Computed values

Pb$_2$SSe (space group Pmn2$_1$)
functional: DFT (PBE)
remark: doubtful: the gap is so narrow that the bands may be inverted
effective mass of electrons: 0.13 m0

β-TaNO (space group P21/c), (001) surface, 10.3 Å film
functional: HSE06@PBE
theoretical smallest direct gap: 3.176 eV
lab value: bulk TaNO (P21/c): smallest direct gap = 2.67 eV (powder, optical)

rhombohedral GaAlIn2O6 (space group R3)
functional: r2SCAN+rVV10
theoretical widest band gap in the vicinity of the Fermi level: 2.808 eV
theoretical HOMO-LUMO gap: 2.808 eV

Al$_3$Co (space group P4/mmm), cobalt-site zinc, site fraction 1/8
functional: DFT (PBEsol)
N(E) within ~0.4 eV of E$_F$: 0.481 states/eV per atom

ReMgN$_2$ (space group P6$_3$/mmc)
functional: DFT (PBEsol)
volume: 9.7 Å^3/atom

Ag2AuIn (space group F222)
functional: DFT (PBEsol)
volume: 17.8 Å^3/atom

Ti2NCl (space group P-6m2)
functional: PET-OMAD-S (machine-learned potential)
G$_{Hill}$: 108.8 GPa
Young's modulus (Voigt–Reuss–Hill average): 259.7 GPa
c$_{11}$: 285.2 GPa
c$_{12}$: 59.93 GPa
c$_{13}$: 82.80 GPa
c$_{33}$: 250.7 GPa

(110) zinc blende AlP surface (space group F$\bar{4}$3m), 11.7-Å-thick slab
functional: DFT (PBE)
VBM depth below vacuum: 5.73 eV

Cu2IrOsO6 (space group R-3)
functional: DFT (r2SCAN)
N(E) within ~0.4 eV of E$_F$: 0.666 states/eV per atom

(11$\bar{2}$0) BiAgS$_2$ surface (space group R$\bar{3}$m), 6.2-Å-thick slab
functional: DFT (PBEsol)
VBM depth below vacuum: 5.20 eV

Ni2B (space group I4/mcm), (101) surface, 4.8 Å film
functional: DFT (PBEsol)
work function Φ: 5.07 eV

2H-SnS$_2$ (space group P$\bar{3}$m1), 2D form, 2 ML
functional: HSE06@PBE
electron affinity: 4.93 eV
lab value: SnS2 (P-3m1): electron affinity = 4.2 eV

GaAlAs$_2$ (space group P4/mmm), aluminum-site zinc, site fraction 1/8
functional: DFT (r2SCAN)
remark: doubtful: it includes the strain energy of another functional's geometry
substitution energy E$_{sub}$: 0.61 eV

SnGeSi$_4$ (space group P$\bar{1}$)
functional: DFT (PBEsol)
average distance between Sn and its 4 nearest neighbours: 2.590 angstrom

Bi2FeRuO6 (space group R3)
functional: DFT (r2SCAN)
remark: doubtful: it includes the strain energy of another functional's geometry
ΔH$_{mix}$ relative to BiRuO$_3$ (R3c) and BiFeO$_3$ (R3c): -27.28 meV/atom

MgZn2O3 (space group Cmc21), (100) surface, 14.6 Å film
functional: WC
theoretical smallest direct gap: 1.853 eV
lab value: MgZn2O3 (alloy, P63mc): band gap = 3.99 eV (film, optical transmission)

LuScP2 (space group P4/mmm), (110) surface, 5.4 Å film
functional: DFT (PBE)
γ$_{surf}$: 0.75 J/m2

MgPb (space group Pmma), (100) surface, 8.0 Å film
functional: DFT (r2SCAN)
remark: doubtful
N(E) within ~0.2 eV of E$_F$: 0.599 states/eV per atom

Zn$_2$MgS$_3$ (space group P3m1), neutral zinc vacancy (site 2 of 2), 24-site supercell
functional: DFT (LDA)
remark: doubtful
net spin magnetic moment per cell: 0.000 μ_B

roquesite (InCuS$_2$), (110)-oriented surface, 7.9-Å-thick slab
functional: DFT (PBE)
electron affinity: 4.42 eV
lab value: InCuS2 (chalcopyrite, I-42d): electron affinity = 4.04 eV

BN (space group I$\bar{4}$m2), neutral boron-on-nitrogen antisite, biaxially strained by -2% in the (001) plane, cell of 32 atoms
functional: DFT (LDA)
theoretical widest band gap in the vicinity of the Fermi level: 2.114 eV
theoretical HOMO-LUMO gap: 0.000 eV
lab value: undoped BN (hexagonal, P63/mmc): band gap = 5.95 eV (single crystal, direct, estimated from experiment)

Bi$_2$Te$_3$ (space group R$\bar{3}$m), 2D form, 2 ML
functional: HSE06@PBE
theoretical smallest direct gap: 0.868 eV
lab value: bulk Bi2Te3 (R-3m): smallest direct gap = 0.18 eV

AlB2-type TiB$_2$ (space group P6/mmm)
functional: MS2
N(E) within ~0.4 eV of E$_F$: 0.126 states/eV per atom

AlNb$_4$C$_3$ (space group P6$_3$/mmc), aluminum-site zinc, dopant: Zn, 25%
functional: DFT (PBEsol)
remark: doubtful: the average over energy may be far from the value at the Fermi level itself, and can even change the other way
N(E) within ~0.4 eV of E$_F$: 0.294 states/eV per atom